First-principles data

compound & space group & method & volume [Å3/atom] & measured \\
\hline
C3Sb & P-3m1 & r²SCAN+rVV10 & 17.1 & - \\
Cs2ZrI4Cl2 & I4/mmm & r²SCAN+rVV10 & 39.8 & - \\
MnNi6GeTe & Amm2 & r²SCAN+rVV10 & 13.3 & - \\
Sr3Fe2O5Br2 & I4/mmm & r²SCAN+U & 17.1 & volume = 16.56 Å³/atom (diffraction) \\
AgPb2BiTe4 & No. 65 & r²SCAN+rVV10 & 31.7 & - \\
KCrP2S7 & No. 5 & PBE & 25.1 & volume = 23.16 Å³/atom (diffraction) \\
UAu2Bi7 & No. 129 & r2SCAN & 30.3 & - \\
Ti2CrSi6 & No. 21 & r2SCAN & 13.2 & - \\
HgRh2SnSe4 & No. 10 & r2SCAN & 21.2 & - \\
LiCaCu2As2 & No. 194 & PBE & 17.2 & - \\
Mn3Re2Cl14 & No. 5 & r²SCAN+rVV10 & 22.7 & - \\
CsSmMnSe3 & No. 63 & r²SCAN+rVV10 & 31.0 & volume = 31.32 Å³/atom (153 K, diffraction) \\
magnesite (MgCO3) & R-3c & HSE06 & 9.3 & volume = 9.32 Å³/atom (diffraction) \\
Ta2B & No. 63 & PBE & 13.7 & Ta2B (I4/mcm): volume = 13.56 Å³/atom (diffraction) \\
Eu2AlGe2 & No. 127 & r2SCAN & 23.4 & - \\
Sr2Pt2Cd & No. 71 & r2SCAN & 24.9 & volume = 24.86 Å³/atom (293 K, diffraction) \\